First-principles data

PET-OMAD-S (machine-learned potential) predicts that rutile germania (space group P4_2/mnm) has a bulk modulus of 228 GPa. In the lab, it shows a bulk modulus of 257.6 GPa (rutile structure, 298 K, adiabatic).

DFT (PBEsol) gives wurtzite indium nitride (space group P6_3mc) ((0001)-plane biaxial strain: +1.2%) a bulk modulus of 127 GPa. In the lab, unstrained InN (wurtzite, P63mc) shows a bulk modulus of 140 GPa (X-ray).

DFT (PBEsol) gives Au3Pb (space group Pm-3m) a bulk modulus of 112 GPa.

PET-MAD-S 1.6 (machine-learned potential) predicts that AlRuTaTi (space group P4mm) has a bulk modulus of 150 GPa.

DFT (PBEsol) gives rock-salt LaSb (space group Fm-3m) a bulk modulus of 57 GPa. Experimentally, LaSb (Fm-3m) has a bulk modulus of 71.5 GPa (powder, high-pressure X-ray diffraction).

DFT (PBE) gives bcc tungsten a bulk modulus of 313 GPa. Experiment gives it a bulk modulus of 310 GPa (bcc).

DFT (PBEsol) predicts that MgBaS2 (space group P4/mmm) has a bulk modulus of 54 GPa.

DFT (PBEsol) gives Al2GaPSb2 (space group Cm) a bulk modulus of 62 GPa.